Formula	Symmetry	System	Theory	Remark	Result	measured
Bi2AuAgSr2	Cm	-	HSE06	-	calculated electronic band gap 0.00 eV	-
Ga2Ba2O5	C2/m	-	PBEsol	doubtful	hole effective mass (harmonic mean over directions) 1.273 m0	-
kesterite-type copper manganese tin sulfide	-	-	HSE06	not the ground state; doubtful	calculated electronic band gap 0.97 eV	Cu2MnSnS4 (stannite, I-42m): band gap = 1.59 eV (direct)
BiSn2Ca	P4/mmm	-	r2SCAN	-	enthalpy of formation -0.36 eV atom⁻¹	-
HfZr2Co6Sn3	Immm	-	PET-OMat-S (machine-learned potential)	-	wavenumber of the lowest-lying optical phonon at the Brillouin zone centre (negative if imaginary) 105.0 cm⁻¹	-
Ti3Mo2	R-3m	+2% biaxial strain in the (0001) plane	PBEsol	-	volume 16.1 Å³/atom	-
IrMoWTi	F-43m	-	LDA	-	enthalpy of formation -0.33 eV atom⁻¹	-
Al5NbTi2	Pmm2	-	WC	-	density of states within about 0.2 eV of the Fermi energy 0.502 states/eV per atom	-
TeSe2	C2	-2% strain applied along the [010] axis	HSE06+D3	-	volume 30.2 Å³/atom	-
SnZr2	I4/mcm	-	r2SCAN+SOC	-	volume 22.9 Å³/atom	-
La2CSe	P63/mmc	-	r2SCAN+D3(BJ)-ATM+SOC	-	calculated smallest valence-to-conduction band gap at the same k-point 0.156 eV	-
Ag8CuCo	Cmmm	-	PET-OMat-S (machine-learned potential)	not the ground state	Hill shear modulus 26.19 GPa; polycrystalline Young's modulus (Hill) 71.86 GPa; Poisson's ratio (Voigt–Reuss–Hill average) 0.372; polycrystalline longitudinal sound velocity 3.605 km s⁻¹; polycrystalline shear wave velocity 1.629 km s⁻¹; Debye temperature derived from elastic moduli 214.5 K	-
InCu5	C2/m	(001) in-plane biaxial strain of +1.5%	r2SCAN	-	wavenumber of the lowest-lying optical phonon at the Brillouin zone centre (negative if imaginary) 78.55 cm⁻¹	-
SnCoLa2	R3m	(11-20) in-plane biaxial strain of +0.8%	r2SCAN	-	strain perpendicular to the (11-20) plane -0.683 %	-
CaAlAsO	P63mc	-	r2SCAN	-	hole effective mass (harmonic mean over directions) 0.345 m0	-
3R-zirconium dichloride	-	-	PET-OMat-S+D3(BJ) (machine-learned potential)	-	volume 21.0 Å³/atom	volume = 21.33 Å³/atom (diffraction)